At the hybrid DFT (HSE06) level, TiNbPtAl3 (space group Amm2) shows a compression modulus of 157 GPa. According to PET-OMAD-S (machine-learned potential), cubic Pd<sub>2</sub>YMg (space group Fm-3m) has a compression modulus of 94 GPa. According to PET-OMat-S (machine-learned potential), rhombohedral BiRbSe<sub>2</sub> (space group R-3m) has a compression modulus of 31 GPa. According to DFT-PBEsol, tetragonal PtRh (space group P4/nmm) has a compression modulus of 293 GPa. Experimentally, YS (Fm-3m) has a bulk modulus of 96.95 GPa (single crystal, from ultrasonic single-crystal elastic constants). According to DFT (LDA), B1 YS has a compression modulus of 111 GPa. At the DFT-PBEsol level, trigonal TlGeP (space group P3m1) shows a compression modulus of 56 GPa. At the hybrid DFT (HSE06) level, AgCuF6 (space group P312) shows a compression modulus of 74 GPa. At the HISS level, MgRuIn (space group Pmmm) shows a compression modulus of 100 GPa. According to PET-OMat-S (machine-learned potential), NiCu2Sn4 (space group C2/m) has a compression modulus of 79 GPa. According to DFT (r2SCAN), Mg2InNbO6 (space group R3) has a compression modulus of 165 GPa. At the PET-OMAD-S (machine-learned potential) level, cubic CaSi<sub>2</sub> (space group P4<sub>3</sub>32) shows a compression modulus of 65 GPa. According to PET-OMat-S (machine-learned potential), K2ThSb2 (space group P-3m1) has a compression modulus of 17 GPa. At the PET-OMat-S (machine-learned potential) level, tetragonal W<sub>2</sub>Nb<sub>3</sub> (space group I4/mmm) shows a compression modulus of 211 GPa. At the rVV10 level, monoclinic ZrHfS<sub>2</sub>Te<sub>2</sub> (space group Cm) shows a compression modulus of 31 GPa. According to PET-MAD-S 1.6 (machine-learned potential), GaAl2P2As (space group I-4m2) has a compression modulus of 74 GPa. According to PET-OMat-S (machine-learned potential), cubic SnNi<sub>2</sub>Ta (space group Fm-3m) has a compression modulus of 175 GPa. At the DFT-PBEsol level, tetragonal CuIrCa<sub>2</sub>C (space group P4/mmm) shows a compression modulus of 83 GPa. At the DFT-PBEsol level, monoclinic ordered In<sub>0.25</sub>Ga<sub>0.75</sub>Sb (space group Cm) shows a compression modulus of 49 GPa. At the DFT-PBEsol level, rhombohedral ZnIr<sub>2</sub>Sr (space group R-3m) shows a compression modulus of 96 GPa. At the hybrid DFT (HSE06) level, tetragonal In<sub>5</sub>RuY (space group P4/mmm) shows a compression modulus of 80 GPa. According to HSEsol, MgZnGe2As4 (space group I-4) has a compression modulus of 68 GPa. According to PET-OMat-S (machine-learned potential), monoclinic Nb<sub>2</sub>Hf<sub>2</sub>TiTaSi<sub>4</sub> (space group P2/m) has a compression modulus of 168 GPa. At the DFT-PBEsol level, orthorhombic Ir<sub>5</sub>Si (space group Cmmm) shows a compression modulus of 348 GPa. According to DFT-PBEsol, orthorhombic TiSi (space group Cmcm) has a compression modulus of 155 GPa. At the SevenNet-l3i5 (machine-learned potential) level, rhombohedral AgNaF<sub>6</sub> (space group R-3) shows a compression modulus of 10 GPa. According to AM05, rhombohedral HfMgO<sub>3</sub> (space group R-3) has a compression modulus of 156 GPa. At the DFT (r2SCAN) level, CdSnPAs (space group I212121) shows a compression modulus of 60 GPa. According to PET-OMAD-S (machine-learned potential), BaMgCu (space group P-6m2) has a compression modulus of 29 GPa. At the DFT-PBEsol level, orthorhombic CaSrSb<sub>2</sub>O<sub>4</sub>Cl<sub>2</sub> (space group Amm2) shows a compression modulus of 54 GPa. At the DFT-PBEsol level, tetragonal Ga<sub>2</sub>Ag<sub>2</sub>Ba (space group I4/mmm) shows a compression modulus of 60 GPa. At the DFT-PBEsol level, orthorhombic Cu<sub>3</sub>CdRh<sub>2</sub> (space group Cmmm) shows a compression modulus of 179 GPa. According to DFT (LDA), tetragonal ordered Cs<sub>1.5</sub>Rb<sub>0.5</sub>S (space group P-4m2) has a compression modulus of 21 GPa.